Computed values

## cubic Cu$_{2}$AuBi (No. 216)
PET-MAD-S 1.6 (machine-learned potential) results
elastic tensor component C$_{11}$: 84.93 GPa
elastic tensor component C$_{12}$: 105.0 GPa
elastic tensor component C$_{44}$: -74.82 GPa

## hexagonal TaVN$_{2}$ (No. 174)
PBE+rVV10L results
remark: doubtful
mean density of states in a window of roughly ±0.4 eV centred on E$_{F}$: 0.256 states/eV per atom

## rhombohedral BaTiO$_{3}$, +3% biaxial strain in the (0001) plane, other dimensions held
DFT (PBE) results
lowest optical phonon frequency at Γ (imaginary shown as negative): 124.0 cm⁻¹
mean electronic dielectric constant ε$_{∞}$: 5.152
zero-frequency electronic refractive index (directional average): 2.270
birefringence Δn (n$_{e}$ − n$_{o}$): -0.208
observed: BaTiO3 (phase not stated): size of the birefringence = 0.061 (single crystal, at 546 nm, melt-grown, ferroelectric phase); unstrained BaTiO3 (P4mm): electronic permittivity = 5.4; unstrained BaTiO3 (perovskite): refractive index = 2.4 (optical)

## orthorhombic ordered Si$_{3.5}$Ge$_{1.5}$C$_{2}$ (No. 44), +3% biaxial strain in the (001) plane
MACE-MPA-0 (machine-learned potential) results
elastic strain energy: 10.64 meV atom⁻¹
direction-averaged in-plane stress σ$_{ip}$ (positive for tension): 3.877 GPa

## Hf2Zr4C3N3 (Cm), on the lattice of Hf2Ti4C3N3
DFT (r2SCAN) results
mean density of states in a window of roughly ±0.4 eV centred on E$_{F}$: 0.214 states/eV per atom

## brownmillerite Sr2In2O5 (Ima2), -3% uniaxial strain along [001]
hybrid DFT (HSE06) results
calculated band gap: 2.14 eV

## orthorhombic TiTaAl$_{4}$ (No. 74), +3% uniaxial strain along [010]
DFT (PBEsol) results
mean density of states in a window of roughly ±0.4 eV centred on E$_{F}$: 0.503 states/eV per atom
elastic strain energy: 7.063 meV atom⁻¹
uniaxial normal stress (compression negative): 4.734 GPa

## monoclinic ordered GaP$_{0.625}$As$_{0.375}$ (No. 6), +0.5% biaxial strain in the (100) plane
revPBE results
elastic strain energy: 0.509 meV atom⁻¹
direction-averaged in-plane stress σ$_{ip}$ (positive for tension): 0.752 GPa

## cubic NaLiSiH$_{6}$ (No. 216), +1% uniaxial strain along [111]
DFT (r2SCAN) results
remark: without LO-TO splitting
highest optical phonon frequency at Γ: 1981 cm⁻¹

## rhombohedral ZnRuP$_{2}$ (No. 160)
PET-MAD-S 1.6 (machine-learned potential) results
compression modulus: 97 GPa

## rhombohedral ordered W$_{0.75}$Mo$_{0.25}$ (No. 166), +3.6% biaxial strain in the (11-20) plane, other dimensions held
DFT (PBE) results
mean density of states in a window of roughly ±0.2 eV centred on E$_{F}$: 0.517 states/eV per atom
average Fermi velocity: 6.971 10⁵ m/s
elastic strain energy: 78.90 meV atom⁻¹
direction-averaged in-plane stress σ$_{ip}$ (positive for tension): 20.21 GPa

## Ca2ZnO2Cl2 (I4/mmm)
MACE-MPA-0 (machine-learned potential) results
lowest optical phonon frequency at Γ (imaginary shown as negative): 76.93 cm⁻¹

## WC-type MoN (P-6m2)
DFT (PBEsol) results
formation energy: -0.54 eV per atom
observed: MoN (phase not stated): formation enthalpy = -17 kcal/mol

## WTe$_{2}$, ultrathin sheet, +0.75% biaxial strain in its plane
DFT (r2SCAN) results
calculated band gap: 0.00 eV

## LaTa3O9 (C2/m), +1% uniaxial strain along [010]
DFT (PBEsol) results
maximum first-shell bond length around oxygen: 2.082 Å
average lateral strain: -0.321 %

## hexagonal SbNbSe$_{4}$ (No. 187)
rVV10 results
remark: without LO-TO splitting
highest optical phonon frequency at Γ: 247 cm⁻¹

## hexagonal PdS$_{2}$ (No. 194)
DFT (LDA) results
V/N: 19.3 Å^3/atom
observed: PdS2 (Pbca): volume = 18.99 Å³/atom (diffraction)

## orthorhombic SrCa$_{3}$Zn$_{2}$N$_{4}$ (No. 38)
PBE+D3(BJ) results
hole eff. mass (directional harmonic avg.): 0.767 m_0

## zuktamrurite (FeP$_{2}$)
WC results
remark: doubtful
hole eff. mass (directional harmonic avg.): 3.190 m_0

## Y6AlGaC2 (Fm-3m)
r2SCAN+rVV10 results
Hill-averaged shear modulus G$_{H}$: 71.39 GPa
aggregate Young's modulus Y (VRH): 167.4 GPa
elastic tensor component C$_{11}$: 191.6 GPa
elastic tensor component C$_{12}$: 32.02 GPa
elastic tensor component C$_{44}$: 66.30 GPa
ν$_{VRH}$: 0.172

## hexagonal LaCrGe$_{3}$ (No. 194), +3% biaxial strain in the (11-20) plane
DFT (PBE) results
mean density of states in a window of roughly ±0.2 eV centred on E$_{F}$: 0.484 states/eV per atom
degree of spin polarisation around E$_{F}$: -14.38 %
largest local magnetic moment (spin contribution): 1.664 Bohr magnetons
elastic strain energy: 18.66 meV atom⁻¹
direction-averaged in-plane stress σ$_{ip}$ (positive for tension): 4.837 GPa
observed: unstrained LaCrGe3 (P63/mmc): ordered moment = 1.22 μB (for Cr, by neutron diffraction)

## rhombohedral WS$_{2}$
PBE0 results
calculated lowest direct band-gap energy E$_{dir}$: 3.152 eV
observed: smallest direct gap = 2.06 eV (3R, 77 K, A exciton transition energy, exciton binding not added)

## tetragonal LiBiO$_{2}$ (No. 99)
revPBE+D3(BJ) results
formation energy: -1.46 eV per atom

## cubic Na$_{2}$TaNbO$_{6}$ (No. 225)
SCAN results
remark: doubtful
hole eff. mass (directional harmonic avg.): 1.601 m_0